Simulation summary

[rev-vdW-DF2] SrPd₂Sb₂ (I4/mmm, no. 139), lattice parameters set to SrPd₂As₂ values: DOS near E_F (about ±0.2 eV) = 0.329 states/eV per atom
[PBE] wurtzite carborundum, under biaxial strain of -0.75% in the (0001) plane: softest optical mode frequency at q = 0 (negative if unstable) = 262.1 1/cm
[r²SCAN] Ag₂CuIn (P3m1, no. 156), at p = 2.5 GPa: calculated band-gap energy = 0.00 eV
[PBE+D3] B1 aluminium nitride (remark: without LO-TO splitting): top zone-centre optical mode = 464 1/cm [lab value: AlN (F-43m): highest zone-centre phonon 646 cm⁻¹ (film, infrared spectroscopic ellipsometry)]
[PBE] K₂AuYCl₆ (Fm3̄m, no. 225) (remark: doubtful): electron band mass = 0.41 m_e
[PBE] Cu₂Co₃Ni₃ (R3̄m, no. 166): formation energy per atom = 0.16 eV atom⁻¹
[PBEsol] Co₂NiGaN (P4/mmm, no. 123): ρ_calc = 8.483 g/cm^3, average nearest-neighbor distance ⟨d_NN⟩ = 2.001 angstrom, cell parameter a = 3.683 angstrom, cell parameter along the c axis = 3.756 angstrom, average nearest-neighbor distance at the 2-coordinate Co site = 1.842 angstrom
[optB88-vdW] ordered Ge₀.₅Si₀.₅O₂ (I4̄, no. 82), under biaxial strain of -2% in the (001) plane (remark: doubtful: it includes the strain energy of another functional's geometry): total energy per atom referenced to zero strain = -0.059 meV atom⁻¹
[r²SCAN] ThBi₂ (P4/nmm, no. 129), at p = 4 GPa: softest optical mode frequency at q = 0 (negative if unstable) = 43.56 1/cm
[PBE] plumbous chloride (Fm3̄m, no. 225), +1.5% strain applied along the [110] axis: total energy per atom referenced to zero strain = 0.424 meV atom⁻¹, uniaxial tensile stress (negative in compression) = 0.350 GPa
[HSE06] ScAlBN₃ (P3m1, no. 156), lattice parameters set to GaAlBN₃ values: calculated smallest direct gap = 3.443 eV
[rev-vdW-DF2] beta-K₂Hg₃Ge₂S₈: electron band mass = 0.37 m_e